Calculated properties

| Crystal | Symmetry | Method | Volume [Å³ per atom] | experiment |
|---|---|---|---|---|
| BiO2 | C2/c | vdW-DF3-opt2 | 14.3 | volume 13.98 Å³/atom (diffraction) |